SevenNet-l3i5 (machine-learned potential) predicts that tetragonal Fe1 Rh1 Si2 Sr2 (space group P-4m2, #115) has a stiffness matrix element C44 of 0.33 GPa and a Hill-averaged Poisson ratio of 0.214.

vdW-DF-cx gives tetragonal Cr1 Li2 O4 Rb1 (space group I-42m, #121) (spins alternating (110) planes) (remark: doubtful: it includes the strain energy of another functional's geometry) a total energy with respect to the ferromagnetically initialized calculation of -0.39 meV per Cr atom.

HISS gives hexagonal Fe3 Sn1 (space group P63/mmc, #194) (+1% uniaxial strain along [1-100]) a density of electronic states g(E) within roughly 0.2 eV on either side of the Fermi level of 0.266 states/eV per atom and a spin polarisation in the vicinity of the Fermi level of -16.65 %.

HSE06 hybrid DFT predicts that cubic K1 O3 Ru1 (space group Pm-3m, #221) has a Hill-averaged Poisson ratio of 0.300, a longitudinal sound speed in the polycrystalline material of 7.710 km s⁻¹, a transverse sound velocity vt of the polycrystalline aggregate of 4.119 km s⁻¹ and a Debye temperature from elastic constants of 609.0 K.

SCAN gives TiPdGe (space group P-6m2) a density of electronic states g(E) within roughly 0.2 eV on either side of the Fermi level of 0.435 states/eV per atom and an average vF of 4.140 10⁵ m/s.

r2SCAN meta-GGA predicts that orthorhombic Se2 Ti1 (space group Pbcn, #60) (on the lattice of PbSe2) has a median photon energy hν for optical transitions of 2.142 eV.

r2SCAN meta-GGA predicts that trigonal Al5 Ru1 (space group P-3m1, #164) has a density of electronic states g(E) within roughly 0.2 eV on either side of the Fermi level of 0.414 states/eV per atom, a Hill shear modulus of 65.51 GPa, a Young's modulus (Voigt–Reuss–Hill average) of 164.8 GPa, a stiffness matrix element C11 of 210.9 GPa, a stiffness matrix element C12 of 57.29 GPa and a stiffness matrix element C13 of 68.71 GPa.

PET-OMat-S (machine-learned potential) gives tetragonal Ge4 Ni2 Ta1 Zr1 (space group P4mm, #99) a volume per atom of 15.6 A^3/atom.

PET-OMAD-S (machine-learned potential) gives trigonal C5 Si2 Ta2 Ti1 (space group P3m1, #156) (P3m1 order with 10% unlike pairs) an energy per atom referenced to the P3m1-ordered phase with 20% unlike pairs of 21.33 meV/atom.

GGA-PBEsol predicts that tetragonal As2 Co2 Lu1 (space group I4/mmm, #139) has a density of electronic states g(E) within roughly 0.2 eV on either side of the Fermi level of 0.473 states/eV per atom, a spin polarisation in the vicinity of the Fermi level of -12.84 %, a highest spin magnetic moment among all atomic sites of 0.674 μ_B, a magnetocrystalline anisotropy constant K (K > 0 for an easy axis) of 1.174 MJ/m³, an orbital moment m_orb of the most strongly magnetic element of 0.049 μ_B and a Hill shear modulus of 65.46 GPa.

DFT-LDA gives HfReS2Se2 (space group P-3m1) a volume per atom of 19.5 A^3/atom.

Experimentally, unstrained NbSe2 (2H, P63/mmc) has a band gap of 0 eV (a metal, no gap). HSE06+D3(BJ) predicts that 1T-NbSe2 (+2.4% uniaxial strain along [11-20]) has a computed Eg of 0.00 eV.

HISS gives tetragonal Ag4 Cu4 Ni1 (space group I4/mmm, #139) a density of electronic states g(E) within roughly 0.2 eV on either side of the Fermi level of 0.216 states/eV per atom.

GGA-PBEsol predicts that monoclinic Cd1 O7 Si2 Ti1 (space group C2, #5) (on the lattice of CdZrSi2O7) has a median photon energy hν for optical transitions of 7.199 eV.

HISS gives orthorhombic Ag2 Al6 Co1 Ni1 (space group Amm2, #38) a computed Eg of 0.00 eV.

r2SCAN+rVV10 predicts that tetragonal Ni1 Pd1 Si2 Zr1 (space group I-4m2, #119) has a density of electronic states g(E) within roughly 0.2 eV on either side of the Fermi level of 0.561 states/eV per atom.

r2SCAN meta-GGA gives trigonal As2 Bi2 Hf3 Ti1 (space group P3m1, #156) a density of electronic states g(E) within roughly 0.4 eV on either side of the Fermi level of 0.349 states/eV per atom.

TPSS gives Cr2RhPt (space group Cmmm) (remark: not the ground state; doubtful) a density of electronic states g(E) within roughly 0.2 eV on either side of the Fermi level of 1.170 states/eV per atom and an average vF of 3.003 10⁵ m/s.

HSE06 hybrid DFT gives orthorhombic Al2 O5 Ti1 (space group Pnnm, #58) a computed Eg of 5.55 eV.

HSE06+BSE gives cubic perovskite KNbO3 (+3% uniaxial strain along [001]) a median photon energy hν for optical transitions of 5.102 eV.

LDA (VWN) predicts that HfNi2Al5 (space group I4/mmm) (-1.5% biaxial strain in the (001) plane) has a density of electronic states g(E) within roughly 0.2 eV on either side of the Fermi level of 0.283 states/eV per atom.

rev-vdW-DF2 gives monoclinic Br6 Cd1 Ge2 (space group C2/m, #12) (on the lattice of PbGe2Br6) a photon energy at which the absorption coefficient reaches 10 μm⁻¹ of 3.157 eV, a R at 589 nm of 20.63 %, a n at 589 nm of 2.665, an extinction coefficient at 589 nm of 0.000, a n at 193 nm of 0.856 and an extinction coefficient at 193 nm of 1.028.

vdW-DF-cx gives rhombohedral Mn1 Se8 Ti4 (space group R-3m, #166) a net magnetization of 0.36 μB per atom.

MACE-MPA-0 (machine-learned potential) predicts that Ti3Si3CN5 (space group P3m1) has a volume per atom of 10.4 A^3/atom.

MACE-MPA-0 (machine-learned potential) gives tetragonal Ag1 Au1 Co4 Y6 (space group I4/mmm, #139) a frequency of the lowest Γ-point optical mode (negative values denote imaginary frequencies) of 46.96 cm⁻¹.

Measurements on unstrained BeO (P42/mnm) find a volume of 6.97 Å³/atom (diffraction). GGA-PBEsol predicts that BeO (space group P42/mnm) (+3% biaxial strain in the (100) plane) has a volume per atom of 7.4 A^3/atom.

GGA-PBEsol predicts that orthorhombic Ag1 Al4 Au3 O8 (space group Imm2, #44) (remark: doubtful) has a mh* (harmonic average over directions) of 0.434 mₑ.

HSE06 hybrid DFT gives tetragonal Ga1 Pd5 Zr1 (space group P4/mmm, #123) a frequency of the lowest Γ-point optical mode (negative values denote imaginary frequencies) of 103.0 cm⁻¹.

r2SCAN meta-GGA predicts that rhombohedral Ag1 Co1 Cu3 (space group R3m, #160) (-3% biaxial strain in the (0001) plane) has a volume per atom of 12.2 A^3/atom.

GGA-PBEsol gives cubic Cd1 Ir7 (space group Fm-3m, #225) a longitudinal sound speed in the polycrystalline material of 5.203 km s⁻¹, a transverse sound velocity vt of the polycrystalline aggregate of 2.884 km s⁻¹ and a Debye temperature from elastic constants of 392.4 K.

HSE06 hybrid DFT predicts that K2Li2SeTe (space group P4mm) has a lattice parameter along the a axis of 4.661 Å, a c of 7.508 Å, a density of 3.040 g/cc and an avg. NN distance rNN of 2.945 Å.

HSE06 hybrid DFT predicts that monoclinic ordered Al0.75Ga0.25O (space group C2, #5) (+2% biaxial strain in the (001) plane, other dimensions held) has an avg. NN distance rNN of 1.900 Å, a minimum first-shell distance around Al of 1.858 Å and a distance from Al to its farthest first-shell neighbor of 2.040 Å.